First-principles data

We ran revTPSS on C15 LaRu2 in Fd-3m and found that its cell length a is 7.622 Å. In experiments on it, a = 7.702 Å (experimental value quoted from Compton and Matthias).
When cubic Rh in Fm-3m, cubic is calculated with HSE06+D3, the cell length a is 3.735 Å. In experiments on it, a = 3.803 Å (296 K, X-ray diffraction).